First-principles data

Formula & Space group & System & Method & Remark & Result & observed \\
\hline
CuPt-ordered In$_{0.5}$Ga$_{0.5}$Sb & - & - & revPBE & doubtful: it includes the strain energy of another functional's geometry & ΔE$_{f}$ -0.16 eV per atom & - \\
Pb$_{2}$Si$_{2}$CGe$_{3}$ & Cmm2 & - & DFT (r2SCAN) & - & calculated band gap 0.00 eV & - \\
Mg-Zr compound MgZr$_{3}$ & Pm$\bar{3}$m & - & DFT-PBEsol & - & compression modulus 85 GPa & - \\
barium cobalt bismuth oxide BaCo$_{2}$Bi$_{2}$O & P4/mmm & -2.25% isotropic strain within the (001) plane & MACE-MPA-0 (machine-learned potential) & - & volume per atom 24.2 Å^3/atom & - \\
mercury oxide HgO & R3m & - & DFT-PBE & - & volume per atom 18.7 Å^3/atom & HgO (Imm2): volume 16.13 Å³/atom (diffraction) \\
Ta$_{2}$Mo$_{2}$S$_{5}$Se$_{3}$ & Pm & -0.5% isotropic strain within the (001) plane & PBE+D3(BJ) & doubtful & mean density of states in a window of roughly ±0.4 eV centred on E$_{F}$ 0.463 states/eV per atom & - \\
cobalt zinc chromium oxide CoZnCr$_{4}$O$_{8}$ & F$\bar{4}$3m & - & hybrid DFT (HSE06) & - & highest spin moment of any atom 2.910 μB & - \\
sphalerite (ZnS) & - & sheared by +3.6% between the [001] and [110] axes & DFT-PBE & - & wavenumber of the lowest-lying optical phonon at the Brillouin zone centre (negative if imaginary) 255.6 1/cm; one-third of the trace of the high-frequency dielectric tensor 5.936; isotropically averaged refractive index n(λ → ∞) 2.436 & unstrained ZnS (cubic, F-43m): electronic permittivity 5.1 (298 K); unstrained ZnS (zincblende, F-43m): refractive index 2.4 (300 K) \\
PbSnCSe & R3m & cell parameters taken from PbSnCS & rev-vdW-DF2 & - & nearest-neighbor distance averaged over all atoms 2.471 Å; mean distance between the selenium site and the 4 closest atoms 2.825 Å & - \\
lanthanum tantalum oxide LaTaO$_{4}$ & P$\bar{4}$m2 & cell parameters taken from YTaO$_{4}$ & DFT-PBEsol & - & nearest-neighbor distance averaged over all atoms 2.147 Å; mean distance between the lanthanum site and the 4 closest atoms 2.329 Å & - \\
lead manganese chloride PbMnCl$_{6}$ & Pmma & - & DFT (LDA) & doubtful: it includes the strain energy of another functional's geometry & ΔE$_{f}$ -0.85 eV per atom & - \\
Mn-Co-Pd compound Mn$_{2}$CoPd & P4/mmm & uniaxial strain ∥ [001]: +2% & DFT-PBEsol & - & average Poisson strain -0.738 % & - \\
FeAsCl & Pmn2$_{1}$ & external pressure of 2.5 GPa & DFT-PBEsol & - & wavenumber of the lowest-lying optical phonon at the Brillouin zone centre (negative if imaginary) 132.0 1/cm & - \\
NaBiO3 & R3c & - & DFT (r2SCAN) & without LO-TO splitting & top zone-centre optical mode 652 1/cm & - \\
BaCaNb2O6 & P4/mmm & - & DFT (r2SCAN) & - & volume per atom 13.3 Å^3/atom & - \\
W$_{3}$VSSe$_{7}$ & P3m1 & - & PBE+D3(BJ) & - & mean density of states in a window of roughly ±0.4 eV centred on E$_{F}$ 0.169 states/eV per atom; spin polarization near the Fermi level -20.46 %; highest spin moment of any atom 0.821 μB & - \\
wurtzite MgSe & P6$_{3}$mc & +1.5% isotropic strain within the (11$\bar{2}$0) plane & DFT-PBEsol & - & calculated band gap 2.46 eV & unstrained MgSe (zinc blende, F-43m): band gap 4.05 eV (300 K) \\
LuTeF & R$\bar{3}$m & - & SevenNet-l3i5 (machine-learned potential) & - & isotropic shear modulus μ (Hill approximation) 21.91 GPa; VRH Young's modulus 58.25 GPa; elastic stiffness constant C$_{11}$ 94.35 GPa; elastic stiffness constant C$_{12}$ 50.18 GPa; elastic stiffness constant C$_{13}$ 27.86 GPa; elastic stiffness constant C$_{33}$ 111.2 GPa & - \\
Ta-Nb-W-Mo compound TaNb$_{3}$W$_{4}$Mo$_{4}$ & Cm & - & DFT (r2SCAN) & doubtful: it includes the strain energy of another functional's geometry & ΔE$_{f}$ -0.06 eV per atom & - \\
t-HfO$_{2}$ & - & - & PBEsol+SOC & - & electron band mass 0.88 m₀ & - \\
hcp Cd & - & - & r²SCAN+D3(BJ) & - & mean density of states in a window of roughly ±0.2 eV centred on E$_{F}$ 0.194 states/eV per atom; isotropic shear modulus μ (Hill approximation) 23.73 GPa; VRH Young's modulus 62.18 GPa; elastic stiffness constant C$_{11}$ 138.5 GPa; elastic stiffness constant C$_{12}$ 55.68 GPa; elastic stiffness constant C$_{13}$ 39.45 GPa & shear modulus 24.5 GPa (hcp (Mg type)), Young's modulus 55 GPa (298 K), C11 121 GPa (hcp, single crystal), C12 38.9 GPa (hexagonal, single crystal, 298 K), C13 40.53 GPa (single crystal, 300 K) \\
HfSSe & - & 2D slab, +0.8% uniaxial strain along the shortest lattice vector & SCAN & - & electron affinity (EA) 5.03 eV & - \\
Li$_{4}$PCl & R$\bar{3}$m & - & PET-OMat-S (machine-learned potential) & - & compression modulus 23 GPa & - \\
α-Ga$_{2}$O$_{3}$ & - & - & DFT-PBEsol & - & calculated density 6.400 g/cc; nearest-neighbor distance averaged over all atoms 1.932 Å; a-axis length 5.005 Å; unit-cell edge length c 13.45 Å; shortest interatomic distance involving Ga 1.932 Å & density 6.4762 g/cm³ (α (corundum type), 297 K, X-ray density), a = 4.982, c = 13.433 Å (powder) \\